At the PET-OMat-S (machine-learned potential) level, YSc2Au3 (P4/mmm) shows a C44 of 35.65 GPa, an isotropic Poisson ratio (VRH) of 0.376, a longitudinal wave speed cL in a polycrystal of 3.547 km s⁻¹, a polycrystalline transverse sound velocity of 1.582 km s⁻¹ and a θD from elastic constants of 193.0 K.

According to PET-OMat-S (machine-learned potential), CaZnGa3 (I-4m2) has a C44 of 27.42 GPa, an isotropic Poisson ratio (VRH) of 0.277, a longitudinal wave speed cL in a polycrystal of 4.055 km s⁻¹, a polycrystalline transverse sound velocity of 2.251 km s⁻¹ and a θD from elastic constants of 275.1 K.

According to PET-OMat-S (machine-learned potential), Al7NAs6 (R3) has a C44 of 38.52 GPa, an isotropic Poisson ratio (VRH) of 0.261, a HV (empirical estimate) of 6.562 GPa, a longitudinal wave speed cL in a polycrystal of 6.037 km s⁻¹, a polycrystalline transverse sound velocity of 3.432 km s⁻¹ and a θD from elastic constants of 411.9 K.

According to PET-OMAD-S (machine-learned potential), LaAgMgIn4 (P4/mmm) has a C44 of 30.00 GPa, a Γ-point frequency of the computational cell's topmost phonon branch of 194.3 cm-1, a mixing enthalpy with respect to P4/mmm LaAgIn5 and P4/mmm LaAgMg5 of -51.94 meV/atom, an isotropic Poisson ratio (VRH) of 0.283, a longitudinal wave speed cL in a polycrystal of 3.645 km s⁻¹ and a polycrystalline transverse sound velocity of 2.005 km s⁻¹.

At the PET-OMAD-S+D3(BJ) (machine-learned potential) level, Ga2SiSe (I-42d) shows a C44 of 43.29 GPa, an isotropic Poisson ratio (VRH) of 0.281, a longitudinal wave speed cL in a polycrystal of 4.855 km s⁻¹, a polycrystalline transverse sound velocity of 2.680 km s⁻¹ and a θD from elastic constants of 316.4 K.

According to MACE-MPA-0 (machine-learned potential), FeCoNi (I4mm) has a C44 of 106.5 GPa, an isotropic Poisson ratio (VRH) of 0.317, a longitudinal wave speed cL in a polycrystal of 5.620 km s⁻¹, a polycrystalline transverse sound velocity of 2.907 km s⁻¹ and a θD from elastic constants of 431.9 K. In experiments on FeCoNi (alloy, Fm-3m), the Poisson's ratio is 0.34 (isotropic average from single-crystal sound velocities).

At the GGA-PBEsol level, HInSe2 (R3m) shows a C44 of 1.08 GPa.

According to GGA-PBEsol, MgIrAgIn (F-43m) has a C44 of 77.38 GPa, a Drude ħω_p (rms average over x, y and z) of 6.682 eV, a ρ × λ (directional average) of 9.772 10⁻¹⁶ Ω m² and an isotropic Poisson ratio (VRH) of 0.387.

At the MACE-MPA-0 (machine-learned potential) level, TiRuNiAl (P4mm) shows a C44 of 82.89 GPa, an isotropic Poisson ratio (VRH) of 0.302, a longitudinal wave speed cL in a polycrystal of 6.392 km s⁻¹, a polycrystalline transverse sound velocity of 3.405 km s⁻¹ and a θD from elastic constants of 475.4 K.

According to SevenNet-l3i5 (machine-learned potential), LiAlSn2O6 (R3) has a C44 of 74.80 GPa, a Γ-point frequency of the computational cell's topmost phonon branch of 674.5 cm-1, an isotropic Poisson ratio (VRH) of 0.237, a longitudinal wave speed cL in a polycrystal of 6.455 km s⁻¹, a polycrystalline transverse sound velocity of 3.789 km s⁻¹ and a θD from elastic constants of 562.3 K.

According to SevenNet-l3i5 (machine-learned potential), IrCoNi2Si2 (P4mm) has a C44 of 76.65 GPa and an isotropic Poisson ratio (VRH) of 0.379.

At the rVV10 level, Pt3S2Se4 (P3m1) shows a C44 of 27.26 GPa and an isotropic Poisson ratio (VRH) of 0.248.

At the PET-OMAD-S (machine-learned potential) level, BeCu2Br4 (I-42m) shows a C44 of 19.96 GPa, an isotropic Poisson ratio (VRH) of 0.306, a longitudinal wave speed cL in a polycrystal of 3.135 km s⁻¹, a polycrystalline transverse sound velocity of 1.657 km s⁻¹ and a θD from elastic constants of 193.9 K.

According to PET-OMat-S (machine-learned potential), TaPt2Al (P4/mmm) has a C44 of 111.6 GPa, an isotropic Poisson ratio (VRH) of 0.334, a longitudinal wave speed cL in a polycrystal of 4.435 km s⁻¹, a polycrystalline transverse sound velocity of 2.215 km s⁻¹ and a θD from elastic constants of 297.0 K.

According to PET-MAD-S 1.6 (machine-learned potential), HfTiAl2 (P4/mmm) has a C44 of 103.1 GPa, an isotropic Poisson ratio (VRH) of 0.272, a longitudinal wave speed cL in a polycrystal of 5.413 km s⁻¹, a polycrystalline transverse sound velocity of 3.030 km s⁻¹ and a θD from elastic constants of 388.5 K.

At the PET-OMAD-S (machine-learned potential) level, cristobalite-type BPO4 (I-4) (4 GPa) shows a C44 of 74.84 GPa, an isotropic Poisson ratio (VRH) of 0.152, a longitudinal wave speed cL in a polycrystal of 7.217 km s⁻¹, a polycrystalline transverse sound velocity of 4.622 km s⁻¹ and a θD from elastic constants of 702.1 K.

According to DFT-LDA, PtAlSn (F-43m) has a C44 of 40.31 GPa, a Drude ħω_p (rms average over x, y and z) of 7.090 eV, a ρ × λ (directional average) of 10.53 10⁻¹⁶ Ω m², an isotropic Poisson ratio (VRH) of 0.371, a longitudinal wave speed cL in a polycrystal of 4.324 km s⁻¹ and a polycrystalline transverse sound velocity of 1.955 km s⁻¹.

At the MACE-MPA-0 (machine-learned potential) level, V2GeO (R3m) (remark: doubtful: it relaxed to a cell whose proportions differ from the given one's by over 8%) shows a C44 of 42.97 GPa, an isotropic Poisson ratio (VRH) of 0.342, a longitudinal wave speed cL in a polycrystal of 5.827 km s⁻¹, a polycrystalline transverse sound velocity of 2.853 km s⁻¹ and a θD from elastic constants of 397.6 K.

At the rev-vdW-DF2 level, Rh3Sn (Pm-3m) shows a C44 of 115.0 GPa, an isotropic Poisson ratio (VRH) of 0.360, a longitudinal wave speed cL in a polycrystal of 5.094 km s⁻¹, a polycrystalline transverse sound velocity of 2.382 km s⁻¹ and a θD from elastic constants of 322.2 K.

At the SevenNet-0 (machine-learned potential) level, ScTaO4 (I4_1md) shows a C44 of 82.37 GPa, an isotropic Poisson ratio (VRH) of 0.311, a longitudinal wave speed cL in a polycrystal of 6.708 km s⁻¹, a polycrystalline transverse sound velocity of 3.515 km s⁻¹ and a θD from elastic constants of 508.6 K.

At the PET-OMAD-S (machine-learned potential) level, Mg2PtAg (P4/mmm) shows a C44 of 60.54 GPa, an isotropic Poisson ratio (VRH) of 0.324, a longitudinal wave speed cL in a polycrystal of 3.878 km s⁻¹, a polycrystalline transverse sound velocity of 1.981 km s⁻¹ and a θD from elastic constants of 259.4 K.

At the PET-MAD-S 1.6 (machine-learned potential) level, HfZr4Ga (P4/mmm) shows a C44 of 54.46 GPa, an isotropic Poisson ratio (VRH) of 0.391, a longitudinal wave speed cL in a polycrystal of 3.747 km s⁻¹, a polycrystalline transverse sound velocity of 1.589 km s⁻¹ and a θD from elastic constants of 191.6 K.

At the MACE-MPA-0 (machine-learned potential) level, Hf3Rh3Ni2B (P-62m) shows a C44 of 68.35 GPa, an isotropic Poisson ratio (VRH) of 0.336, a longitudinal wave speed cL in a polycrystal of 4.776 km s⁻¹, a polycrystalline transverse sound velocity of 2.372 km s⁻¹ and a θD from elastic constants of 324.8 K.

According to PET-OMat-S (machine-learned potential), MgZrCu (P4/nmm) has a C44 of 45.80 GPa, an isotropic Poisson ratio (VRH) of 0.257, a longitudinal wave speed cL in a polycrystal of 4.712 km s⁻¹, a polycrystalline transverse sound velocity of 2.696 km s⁻¹ and a θD from elastic constants of 335.0 K.